Computed values

| Compound | Space group | Case | lab value | Method | Remark | Result |
|---|---|---|---|---|---|---|
| TiGePTe2 | R3m | isolated sheet, 1 layer | - | PBE+D3(BJ) | - | mean NN distance 2.653 Å; thickness excluding van der Waals radii 6.855 Å; lattice constant a 3.588 Å |
| MoTi | Pm-3m | neutral Mo vacancy, 32-atom cell | - | DFT (PBE) | - | electronic density of states near the Fermi level (within about 0.4 eV) 1.423 states/eV per atom |
| CuGaSTe | Pm | - | - | DFT-LDA | doubtful: it includes the strain energy of another functional's geometry | formation energy from the elements -0.16 eV per atom |
| KTiS2(11-20) surface | R-3m | 3.7 Å film | - | DFT (PBE) | - | largest atomic spin magnetic moment 0.705 μ_B |
| AgAl | P3m1 | Zn_Al defect (site 3 of 4), 25% Zn | - | PW91+SOC | - | electronic density of states near the Fermi level (within about 0.4 eV) 0.316 states/eV per atom |
| chalcopyrite BeGeP2 | - | B_Be defect, 1 in 8 | - | MACE-MPA-0 (machine-learned potential) | - | ΔE_sub 1.02 eV |
| wurtzite-derived ZnSiN2(010) surface | - | 15.6 Å film | - | DFT (PBEsol) | - | conduction band minimum below the vacuum level 3.49 eV |
| TaW2(001) surface | Fmmm | 6.7 Å film | - | DFT (PBEsol) | - | surface energy 3.62 J m⁻² |
| TiO2(B) | - | (110)-oriented surface, 10.6 Å film | TiO2 (rutile, P42/mnm): mean surface energy 2.2 J/m² (anhydrous surface) | r2SCAN meta-GGA | - | surface energy 0.78 J m⁻² |
| 2H-Si0.5Ge0.5(10-10) surface | - | 13.5 Å film, hydrogen-capped | - | AM05 | - | theoretical minimum vertical band gap 0.778 eV |
| In5GaAsN5 | Cm | - | - | DFT (PBE) | - | crystal density 6.365 g cm⁻³; mean NN distance 2.145 Å; lattice constant a 6.292 Å; lattice parameter b 10.89 Å; lattice parameter c 6.357 Å; angle β between the conventional lattice vectors a and c 109.1 degrees |
| Cs4Sn3PbI12 | Pm | - | - | PET-OMat-S (machine-learned potential) | - | polycrystalline transverse sound velocity 1.000 km/s; Debye temperature from elastic constants 91.64 K |
| ordered Ba0.1Sr0.1Ca0.8 | P4/m | - | - | PET-OMAD-S (machine-learned potential) | - | V/N 43.2 Å^3/atom |
| rutile SnO2 | P42/mnm | (001) surface, 8.0 Å film | SnO2 (P42/mnm): ionisation energy 7.9 eV | revTPSS | - | IP 6.33 eV |
| CoNiO3 | R3c | - | - | DFT (PBEsol) | doubtful: it includes the strain energy of another functional's geometry | enthalpy of mixing ΔH_mix from the R-3c end members Ni2O3 and Co2O3 -0.243 meV atom⁻¹ |
| Heusler Co2FeSi | - | neutral Va_Co defect, 32-atom cell | - | DFT (PBE) | - | total spin magnetic moment of the cell 41.45 μ_B; largest atomic spin magnetic moment 2.802 μ_B |
| Ba2AlTaO6 | Fm-3m | neutral Al vacancy, 40-atom cell, from the pure elements | - | DFT (PBE) | doubtful: it includes the strain energy of another functional's geometry | formation energy E_f 11.82 eV |
| ordered GaSe0.5S0.5 | P3m1 | neutral Va_S defect (site 1 of 4), 48-atom cell | - | PBE+D3(BJ) | - | average outward movement of the atoms coordinating the defect site -0.292 Å; largest displacement magnitude among host-lattice atoms 0.292 Å |
| PtNiSi(100) surface | I-4m2 | 5.8 Å film | - | DFT (PBEsol) | - | electronic density of states near the Fermi level (within about 0.2 eV) 0.298 states/eV per atom |
| AlBN2 | R3m | (11-20) surface, 7.2 Å film | - | HSE06@PBE | - | conduction band minimum below the vacuum level 2.39 eV |
| BaClBr(100) surface | P4/nmm | 9.9 Å film | - | DFT (PBE) | - | IP 6.75 eV |
| W2MoGeSi5(010) surface | Cm | 4.6 Å film | - | DFT (PBEsol) | - | surface energy 2.31 J m⁻² |
| RbSrCO3F(11-20) surface | P-6m2 | 7.9 Å film | - | r2SCAN+D3(BJ) | - | IP 5.50 eV |
| Mg2CdZnO4(11-20) surface | P3m1 | 5.0 Å film | - | r2SCAN meta-GGA | - | theoretical E_g 2.24 eV |
| RhNiAs | P4/nmm | neutral Rh vacancy, 24-atom cell | - | DFT (PBEsol) | - | electronic density of states near the Fermi level (within about 0.4 eV) 0.349 states/eV per atom |
| Nb6Si2CN3 | Amm2 | - | - | PET-MAD-S 1.6 (machine-learned potential) | doubtful: the cell and its end members may not have kept one structure | enthalpy of mixing ΔH_mix from the Amm2 end members Nb2CN and Nb2SiN 156.1 meV atom⁻¹ |
| Co3Au | Pm-3m | (111) surface, 6.3 Å film | - | DFT (PBEsol) | doubtful | near-E_F spin polarization -77.55 % |
| SnGeSe2 | Pmc21 | sheet, 1 layer | - | rev-vdW-DF2 | doubtful | IP 4.89 eV |
| anticotunnite Na2S | - | - | Na2S (Fm-3m): volume 23.39 Å³/atom (diffraction) | PET-OMAD-S (machine-learned potential) | - | V/N 21.1 Å^3/atom |
| Mn3Sn(0001) surface | P63/mmc | 4.3 Å film | - | r2SCAN meta-GGA | - | net magnetic moment μ 2.94 μB per atom |
| ordered Mg0.5Zn0.5O | P3m1 | neutral Va_Zn defect, under -1% of biaxial strain in the (0001) plane, 36-atom cell, from the pure elements | - | MACE-MPA-0+D3(BJ) (machine-learned potential) | - | formation energy E_f 4.41 eV |
| ordered Rb0.5K0.5H | R-3m | Ba_K defect, 1 in 7 | - | PET-OMat-S (machine-learned potential) | - | ΔE_sub 0.07 eV |